Computed values

Within PBE+D4, rhombohedral Bi<sub>2</sub>Se<sub>3</sub> (R-3m) is found to have an atomic volume of 28.1 Å³/atom. Experiment gives Bi2Se3 (R-3m) a volume of 28.38 Å³/atom (diffraction).
SnCdO<sub>2</sub> (P4mm) was studied in rVV10, where its atomic volume equals 17.9 Å³/atom.
Ga<sub>5</sub>AlN<sub>4</sub>As<sub>2</sub> (P3m1) was studied in r²SCAN, where its atomic volume equals 14.8 Å³/atom.
SnSi<sub>5</sub> (I-4m2) was studied in HSE06@PBE, where its theoretical band gap equals 0.82 eV.
delafossite CuInO<sub>2</sub> (+1.6% equibiaxial strain in (11-20)) was studied in PBEsol+D3(BJ) (remark: doubtful), where its ⟨σ<sub>∥</sub>⟩ (tension positive) equals 4.337 GPa.
GeSiO<sub>4</sub> (C222<sub>1</sub>) (+2% uniaxial strain parallel to [001]) was studied in PBE, where its longest Si–neighbour distance in the first coordination sphere equals 1.638 Å and its mean transverse strain ε<sub>trans</sub> equals -0.138 %.
Within PBE, PbGe3 (Cmcm) is found to have a formation energy of 0.14 eV/atom.
Within PBEsol, tetragonal perovskite BaTiO<sub>3</sub> (+0.8% equibiaxial strain in (100)) is found to have an atomic volume of 12.8 Å³/atom. As measured, unstrained BaTiO3 (P4mm) has a volume of 12.85 Å³/atom (diffraction).
Sr<sub>2</sub>ZrSnO<sub>6</sub> (Fm-3m) was studied in PBEsol, where its atomic volume equals 13.7 Å³/atom.
Within PBE+U, VGa<sub>3</sub>O<sub>6</sub> (R3) is found to have a formation energy of -2.29 eV/atom.
Within PBE, Cd3F2Br4 (I4/mmm) (at 1.5 GPa) is found to have an atomic volume of 30.0 Å³/atom.
B20 RuGe (-1% uniaxial strain parallel to [110]) was studied in PBEsol, where its E<sub>strain</sub> equals 1.150 meV atom⁻¹ and its applied uniaxial stress (σ > 0 for tension) equals -2.492 GPa.